DFT results

Task: estimate the rVV10 result for r-BN.
Answer: calculated smallest direct gap 4.651 eV
Experiment gives BN (hexagonal layered, P63/mmc) a smallest direct gap of 6.36 eV (film, 300 K, photocurrent excitation spectroscopy).

Task: estimate the DFT (PBE) result for huntite-type Sc3YB4O12.
Answer: calculated smallest direct gap 4.779 eV

Task: estimate the HSEsol result for a two-dimensional structure of GeSe.
Answer: calculated smallest direct gap 1.348 eV

Task: estimate the DFT (PBE) result for willemite-II Si3N4 (+2.4% strain along the [001] axis, no transverse cell relaxation).
Answer: calculated smallest direct gap 4.108 eV
In the lab, unstrained Si3N4 (Fd-3m) shows a band gap of 5.05 eV.